DFT results

* MnNiSi2 (P21): r2SCAN+DMFT at 600 K with a fixed double counting change in resistivity ρ on lowering the assumed scattering rate from Γ to Γ/10 39 %, electron thermal conductivity at 600 K from dynamical mean-field theory 4.6 W/(m·K)
* CrSnAsO$_6$ (P4$_2$nm): r2SCAN+U calculated density 6.10 g cm⁻³, E$_{compound}$ − E$_{competing}$ phases 28 meV atom⁻¹
* Li4Ni3Sn(PO4)4 (Pm): r2SCAN+U, with HSE06's ε∞ static dielectric constant ε$_0$ 9.7
* SnAsSe (Pnna), (001) surface plane: r2SCAN+rVV10 IP 6.01 eV
* O1-NiO$_2$: r2SCAN+U+rVV10 calculated band gap 1.49 eV
* ScInS$_3$ (I4$_1$/amd): HSE06 high-frequency relative permittivity 5.88, lowest optical phonon frequency ω$_{opt}$(Γ) 40 cm^-1, highest optical phonon frequency for q → 0 including the nonanalytic term 391 cm^-1
* Na$_3$TlFe$_2$O$_6$ (C2/m): r2SCAN+U magnetization M 0.00 Bohr magnetons per atom
* CsRb$_2$LuTe$_3$ (C2/m), (11$\bar{1}$) surface plane: r2SCAN surface energy σ 0.14 J m⁻²
* Ho$_2$Pt (Pnma): r2SCAN ΔE$_f$ -1.07 eV per atom
* Ba2CuScO4 (P4/mmm): Boltzmann equation in r2SCAN+U+rVV10 κ$_C$/(κ$_P$ + κ$_C$) at room temperature (r2SCAN+U phonon BTE) 6.07 %, lowest directional κ$_L$ at room temperature (r2SCAN+U, phonon BTE) 3.68 W/(m·K), κ$_{lat}$ anisotropy ratio (max/min) at room temperature from BTE calculations using r2SCAN with a Hubbard U correction 1.30, average phonon linewidth-to-frequency ratio at room temperature from the Boltzmann transport equation with r2SCAN+U 3.59 %, r2SCAN+U BTE lattice thermal conductivity κ$_{lat}$ at room temperature, averaged over x, y and z 4.42 W/(m·K)
* wurtz-stannite Ag$_2$CdSiS$_4$: HSE06, on the structure from r2SCAN, of the electrons alone, at long wavelengths Δn (HSE06) 0.074, index of refraction calculated with HSE06 2.317
* Cu2ZnSiTe3S (Cm): r2SCAN+rVV10 κ$_L$ along a at room temperature (BTE, r2SCAN) 6.56 W/(m·K), lattice thermal conductivity along the b axis at room temperature (BTE, r2SCAN) 6.80 W/(m·K), lattice thermal conductivity along the c axis at room temperature (BTE, r2SCAN) 6.25 W/(m·K), phonon MFP at 50% of cumulative κ$_L$ at room temperature from the Boltzmann transport equation with r2SCAN 119.8 nm, isotopically pure average lattice thermal conductivity at room temperature (r2SCAN, BTE) 6.54 W/(m·K), four-phonon scattering fraction for heat-carrying modes at room temperature from the Boltzmann transport equation with r2SCAN 12.8 %
* Mg$_2$Ga$_2$TeS$_4$ (P$\bar{3}$m1): HSE06 calculated band gap 0.00 eV
* CoIn4 (Im-3m): r2SCAN+rVV10 volume per atom 22.6 Å³/atom
* TcRu (P$\bar{6}$m2): r2SCAN, intrinsic part, bands filled at 300 K σ$_{SH}$ (r2SCAN, spin ∥ spin current) 317 ħ/e S/cm, r2SCAN SHC 6 ħ/e S/cm
* In$_2$Te (P$\bar{3}$m1): r2SCAN+rVV10 ΔE$_f$ -0.27 eV per atom [observed: In2Te (orthorhombic, Pnnm): formation enthalpy = -79.9 kJ/mol (298 K)]
* Ag$_2$CdSnSe$_2$S$_2$ (C2): r2SCAN calculated band gap 0.42 eV
* MgZnS2 (Pna21), temperature: 300: HSE06 lattice thermal conductivity along the c axis at room temperature (BTE, HSE06) 13.38 W/(m·K)
* MgZn3S4 (P-43m): HSE06 volume per atom 20.6 Å³/atom
* Gd$_3$InO$_6$ (R$\bar{3}$): Boltzmann equation in the hybrid HSE06 (remark: without scattering by spins) highest-to-lowest directional ratio of lattice thermal conductivity κ$_l$ at room temperature obtained by solving the BTE with HSE06 1.12, smallest eigenvalue of the HSE06 κ$_l$ tensor at room temperature 9.40 W/(m·K), direction-averaged lattice thermal conductivity κ$_{lat}$ at room temperature from the HSE06 phonon BTE 10.19 W/(m·K)
* PbBPO$_5$ (P3$_1$21): r2SCAN shear elastic modulus 50 GPa, Young's modulus (Y) 128 GPa
* Tb$_5$ZnTe$_4$ (I4/m): r2SCAN+rVV10 calculated density 7.98 g cm⁻³, E$_{compound}$ − E$_{competing}$ phases 17 meV atom⁻¹, total DOS at the Fermi energy 0.33 per eV per atom
* MgCdSi$_2$P$_4$ (I$\bar{4}$): AMSET without the carriers' screening of phonons (r2SCAN's bands fitted to HSE06's, with spin-orbit coupling) μ$_e$ (AMSET, 600 K) 95 cm²/Vs, AMSET power factor at 600 K and optimal electron doping 21.7 μW/(cm K²), Seebeck coefficient calculated with AMSET at 600 K and an electron concentration of 10¹⁹ cm⁻³ -274 uV/K, peak dimensionless figure of merit for electron carriers at 600 K with an assumed phonon thermal conductivity κ$_{ph}$ 0.46, second-best-axis μ$_n$ at 600 K computed with AMSET 106 cm²/Vs, inverse electron lifetime due to polar phonons in the impurity-free crystal at 600 K 43.9 per ps
* CaSn$_2$O$_5$ (Cmcm): G₀W₀@r2SCAN, with spin-orbit coupling where it matters, at 300 K DOS mass of holes m$_{dh}$ from G0W0 quasiparticle bands 6.31 m_0
* V$_2$BC (Cmcm): r2SCAN resistivity ρ at 300 K 32.1 μΩ·cm
* Li$_4$Zn(PO$_4$)$_2$ (P2$_1$/c): r2SCAN+U magnetization M 0.00 Bohr magnetons per atom
* ZnGa$_4$As$_4$S (R3m): r2SCAN calculated density 5.06 g cm⁻³, E$_{compound}$ − E$_{competing}$ phases 22 meV atom⁻¹, cohesive energy 3.26 eV per atom
* Na$_2$ZnPtO$_4$ (P2/m): Boltzmann equation in r2SCAN relative coherence contribution to the lattice thermal conductivity at room temperature (BTE, r2SCAN) 2.77 %, lattice thermal conductivity anisotropy ratio κ$_{max}$/κ$_{min}$ at room temperature (BTE, r2SCAN) 3.36, smallest principal value of the lattice thermal conductivity tensor at room temperature from the Boltzmann transport equation with r²SCAN 4.53 W/(m·K), mean relative phonon linewidth at room temperature (BTE, r2SCAN) 1.94 %, mean κ$_{lat}$ at room temperature obtained by solving the phonon Boltzmann equation with r2SCAN force constants 8.77 W/(m·K)
* O3-NaCrO2 (R-3m): r2SCAN magnetization M 0.00 Bohr magnetons per atom
* GePo$_2$O$_6$ (P2$_1$/c): r2SCAN volume per atom 14.5 Å³/atom
* Cu$_3$CdO$_4$ (Pm$\bar{3}$n): r2SCAN+U volume per atom 10.7 Å³/atom
* Mg$_4$Ir$_7$As$_6$ (Im$\bar{3}$m): r2SCAN volume per atom 15.7 Å³/atom [observed: volume = 15.53 Å³/atom (diffraction)]